## chalcopyrite zinc germanium diarsenide
r²SCAN+rVV10 results
calculated minimum direct band gap: 0.580 eV
experiment: band gap 1.15 eV (chalcopyrite, 300 K)

## beta-mercuric sulfide, +1% biaxial strain in the (001) plane
DFT (r2SCAN) results
mean atomic volume: 26.1 A^3/atom
experiment: unstrained HgS (F-43m): volume 25.05 Å³/atom (diffraction)

## hafnium zirconium sulfide Hf$_3$ZrS$_2$ (P$\bar{3}$m1)
optB88-vdW results
remark: doubtful: it includes the strain energy of another functional's geometry
formation enthalpy: -1.14 eV/atom

## Ti$_2$ZnAl intermetallic (P4/mmm)
hybrid DFT (HSE06) results
mean atomic volume: 15.7 A^3/atom

## Eu$_3$Zn$_2$Ga intermetallic (P4/mmm)
DFT (r2SCAN) results
mean atomic volume: 26.0 A^3/atom

## CoAu$_2$In$_2$ intermetallic (P3m1)
optPBE-vdW results
mean atomic volume: 19.9 A^3/atom

## CaSi$_2$ (calcium disilicide) (P4$_3$32)
DFT (PBEsol) results
mean atomic volume: 21.0 A^3/atom
experiment: CaSi2 (P-3m1): volume 22.25 Å³/atom (diffraction)

## BiFeB$_2$O$_6$ (R$\bar{3}$)
PBEsol+U results
remark: not the ground state; doubtful
average electron effective mass: 2.06 m_e

## MgLaRh$_4$ intermetallic (F$\bar{4}$3m)
PET-OMAD-S (machine-learned potential) results
formation enthalpy: -0.39 eV/atom

## Ba4Au (Pm-3m)
WC results
mean atomic volume: 52.8 A^3/atom

## Co$_3$Ni intermetallic (Pm$\bar{3}$m), at 1.5 GPa
MEAM (force field) results
mean atomic volume: 10.9 A^3/atom

## InBiSb$_2$O$_6$ (Pc)
DFT (PBEsol) results
elastic Debye temperature θ$_D$: 208.8 K